DFT results

1. CuBiV₂O₇ (C2): PBEsol calculated direct gap Eg,dir 0.449 eV
2. rock-salt TiN (Fm-3m): PBE cell volume per atom 9.6 Å^3/atom; vs measured: volume = 9.51 Å³/atom (diffraction)
3. ordered WS₁.₅Se₀.₅ (P3m1): r²SCAN+rVV10 cell volume per atom 18.7 Å^3/atom
4. Mn₂Ni₄ZnGe (C2/m), uniaxially strained by +2.4% along [001]: PBEsol magnetic moment per atom 1.01 Bohr magnetons per atom
5. Pt₄SSe₃Te₄ (P3m1), uniaxially strained by -1% along [0001]: PBE+D3(BJ) a 3.907 Å, cell length c 19.27 Å, mass per unit volume 10.17 g cm⁻³, mean nearest-neighbour distance 2.598 Å, distance from selenium to the closest atom in its first coordination shell 2.552 Å, maximum distance from Se to its first-shell neighbors 2.579 Å
6. Sr₂CrReO₆ (Fm3̄m), +2.4% (110) biaxial strain: SevenNet-0 (machine-learned potential) cell volume per atom 12.7 Å^3/atom
7. TiPtS₂Se₂, freestanding sheet: WC calculated energy band gap 0.56 eV
8. LuAlO3 (R3c): SevenNet-0+D3(BJ) (machine-learned potential) (remark: without LO-TO splitting) ω_max(Γ) 751 cm^-1
9. Na₂TaNbO₆ (P4/mmm): PBEsol calculated energy band gap 1.66 eV
10. Na2MgZnAs2 (P-4m2), +2% biaxial strain in the (001) plane, other dimensions held: PBEsol softest optical mode frequency at q = 0 (negative if unstable) 92.98 cm^-1
11. InGaSSe (R3m), +0.8% biaxial strain in the (0001) plane: PBE+D3(BJ) cell volume per atom 25.5 Å^3/atom
12. Al₂SiO₅ (Pnnm): PBE hole effective mass (harmonic mean over directions) 3.204 mₑ
13. Gd₃Si₂S₈Br (C2/c): PBE+U a 15.84 Å, length of lattice vector b 7.578 Å, cell length c 10.84 Å, angle β between the conventional lattice vectors a and c 100.4 degrees; vs measured: a = 15.565, b = 7.508, c = 10.745 Å (crystal structure determination, on the paper's own axes)
14. InGaAl₃Sb₅ (Imm2): PET-MAD-S 1.6 (machine-learned potential) cell volume per atom 30.5 Å^3/atom
15. β-GaAlO₃ (C2/m): PBEsol me* 0.30 mₑ
16. W6Mo (R-3), +4.5% biaxial strain in the (0001) plane, other dimensions held: GFN1-xTB (tight binding) strain energy Es 103.4 meV per atom, average in-plane stress (tensile positive) 17.88 GPa
17. TaWAs₂ (Pmm2): BLYP DOS near EF (about ±0.2 eV) 0.410 states/eV per atom, ⟨vF⟩ 4.351 10⁵ m/s
18. LaCuOSe (P4/nmm), -2.4% biaxial strain in the (001) plane: MACE-MPA-0+D3(BJ) (machine-learned potential) strain energy Es 9.233 meV per atom, average in-plane stress (tensile positive) -3.679 GPa
19. BaAl₂ZrO₆ (P4/mmm), pressure: 2.5 GPa: HSE06@PBE calculated energy band gap 3.61 eV
20. Cu₂CoSnS₄ (C2): PBEsol magnetic moment per atom 0.00 Bohr magnetons per atom
21. C15 ZrZn2 (Fd-3m): r2SCAN Poisson's ratio (Hill) 0.279, speed of sound (longitudinal, polycrystalline) 5.076 km/s, polycrystalline transverse sound velocity 2.809 km/s, elastic Debye temperature θD 366.1 K; vs measured: Debye temperature = 327 K (cubic Laves phase, MgCu2 type, polycrystal, calorimetric, at 0 K, zero field)
22. Mo₄S₅SeTe₂ (P3m1): rev-vdW-DF2 a 3.273 Å, cell length c 25.67 Å, mass per unit volume 6.126 g cm⁻³, mean nearest-neighbour distance 2.482 Å, distance from molybdenum to the closest atom in its first coordination shell 2.412 Å, maximum distance from Mo to its first-shell neighbors 2.713 Å
23. Bi₂SSeTe, freestanding sheet, under an in-plane biaxial strain of +0.75%: PBEsol mean nearest-neighbour distance 2.884 Å, thickness excluding van der Waals radii 7.074 Å, distance from tellurium to the closest atom in its first coordination shell 3.211 Å, maximum distance from Te to its first-shell neighbors 3.211 Å
24. Sr₂AsH (P4/mmm): PBE ΔEf -0.85 eV atom⁻¹
25. HfTa2Si6 (C222): PET-OMat-S (machine-learned potential) softest optical mode frequency at q = 0 (negative if unstable) 92.84 cm^-1
26. ordered InP₀.₂As₀.₈ (I4̄m2): LAK hole effective mass (harmonic mean over directions) 0.082 mₑ
27. Al3Se2S, sheet: PBEsol electron affinity (EA) 4.03 eV
28. NbRuCoAl (P4mm): PBE (remark: without LO-TO splitting) ω_max(Γ) 366 cm^-1
29. Pt2Ti2GeSi3 (Pm): PET-OMat-S (machine-learned potential) cell volume per atom 15.8 Å^3/atom
30. Hg₆SeSTe₄ (C222): PBE cell volume per atom 34.1 Å^3/atom
31. RuPd2Co3Si3 (Amm2): r2SCAN cell volume per atom 12.4 Å^3/atom
32. Ni₂Cu₃Al₅ (P4/mmm): SevenNet-l3i5 (machine-learned potential) (remark: doubtful: it relaxed to a cell whose proportions differ from the given one's by over 8%) softest optical mode frequency at q = 0 (negative if unstable) 51.71 cm^-1